Calculations on antifluorite Li2S [No. 225] with GGA-PBEsol (remark: without LO-TO splitting) yield a highest zone-center phonon frequency of 388 cm⁻¹. In experiments on it, the highest zone-centre phonon is 373 cm⁻¹ (powder, Raman spectroscopy).

With LDA, we obtain for YAlN2 [No. 156] (remark: without LO-TO splitting) a highest zone-center phonon frequency of 721 cm⁻¹.

With GGA-PBEsol, we obtain for Li3Sb [No. 225] (remark: without LO-TO splitting) a highest zone-center phonon frequency of 344 cm⁻¹.

With GGA-PBEsol, we obtain for YPtAs [No. 216] (remark: without LO-TO splitting) a highest zone-center phonon frequency of 196 cm⁻¹.

With r²SCAN, we obtain for TaNbC2 [No. 164] (remark: without LO-TO splitting) a highest zone-center phonon frequency of 619 cm⁻¹.

With GGA-PBEsol, we obtain for rock-salt RbI [No. 225] (remark: without LO-TO splitting) a highest zone-center phonon frequency of 74 cm⁻¹. As measured, RbI (Fm-3m) has a highest zone-centre phonon of 76 cm⁻¹ (film, far-infrared transmission).

With GGA-PBEsol, we obtain for Ag2CuIn [No. 187] (remark: without LO-TO splitting) a highest zone-center phonon frequency of 201 cm⁻¹.

With PET-OMAD-S (machine-learned potential), we obtain for CdMgSe2 [R3m] (remark: without LO-TO splitting) a highest zone-center phonon frequency of 272 cm⁻¹.

With GGA-PBEsol, we obtain for HfZrTi2N4 [P4/mmm] (remark: without LO-TO splitting) a highest zone-center phonon frequency of 635 cm⁻¹.

With PET-OMAD-S (machine-learned potential), we obtain for pyrite-type PtBi2 [No. 205] (remark: without LO-TO splitting) a highest zone-center phonon frequency of 141 cm⁻¹.

With GGA-PBEsol, we obtain for rock-salt NaF [Fm-3m] (at 1.5 GPa) (remark: without LO-TO splitting) a highest zone-center phonon frequency of 262 cm⁻¹. Experiment gives NaF (Fm-3m) at ambient pressure a highest zone-centre phonon of 250.5 cm⁻¹.

Calculations on CdZnS2 [No. 115] (-2.4% isotropic strain within the (001) plane) with PET-OMAD-S+D3(BJ) (machine-learned potential) (remark: without LO-TO splitting) yield a highest zone-center phonon frequency of 329 cm⁻¹.

Calculations on TaWNb2 [No. 216] with GGA-PBE (remark: without LO-TO splitting) yield a highest zone-center phonon frequency of 227 cm⁻¹.

Calculations on rhombohedral Bi [No. 166] with GGA-PBEsol (remark: without LO-TO splitting) yield a highest zone-center phonon frequency of 98 cm⁻¹. As measured, Bi (R-3m) has a highest zone-centre phonon of 2.9 THz (A7, A1g mode, pump-probe coherent phonon).

With r²SCAN, we obtain for L12 LaPd3 (remark: without LO-TO splitting) a highest zone-center phonon frequency of 150 cm⁻¹.

With GGA-PBEsol, we obtain for ScGa2AlN4 [No. 111] (remark: without LO-TO splitting) a highest zone-center phonon frequency of 692 cm⁻¹.

Calculations on CdSnF6 [No. 148] with PET-OMAD-S (machine-learned potential) (remark: without LO-TO splitting) yield a highest zone-center phonon frequency of 585 cm⁻¹.

Calculations on cubic BaF2 with GGA-PBEsol (remark: without LO-TO splitting) yield a highest zone-center phonon frequency of 243 cm⁻¹. As measured, it has a highest zone-centre phonon of 240.9 cm⁻¹ (fluorite, single crystal, 300 K, Raman spectroscopy).

With PET-OMAD-S (machine-learned potential), we obtain for defect chalcopyrite ZnGa2Se4 (remark: without LO-TO splitting) a highest zone-center phonon frequency of 253 cm⁻¹. In the lab, it shows a highest zone-centre phonon of 259 cm⁻¹ (room-temperature Raman).

With GGA-PBEsol, we obtain for silver subfluoride (Ag2F) [P-3m1] (+2% uniaxial strain along [1-100], other dimensions held) (remark: without LO-TO splitting) a highest zone-center phonon frequency of 244 cm⁻¹.

With GGA-PBEsol, we obtain for hcp Mg (+1.5% biaxial strain parallel to (0001), zero out-of-plane strain) (remark: without LO-TO splitting) a highest zone-center phonon frequency of 248 cm⁻¹. Experimentally, unstrained Mg (hcp, P63/mmc) has a highest zone-centre phonon of 241 cm⁻¹ (290 K, Γ3+ mode, from force-constant fit to measured phonon data).

Calculations on Ru (at 3 GPa) with GFN1-xTB (tight binding) (remark: without LO-TO splitting) yield a highest zone-center phonon frequency of 210 cm⁻¹.

Calculations on OsO2 [No. 136] with GGA-PBEsol (remark: without LO-TO splitting) yield a highest zone-center phonon frequency of 742 cm⁻¹. When OsO2 (P42/mnm) is measured, the highest zone-centre phonon is 726 cm⁻¹ (single crystal, polarized Raman).

With rev-vdW-DF2, we obtain for LiGa2Sn [Fm-3m] (on the lattice of LiAg2Sn) (remark: without LO-TO splitting) a highest zone-center phonon frequency of 244 cm⁻¹.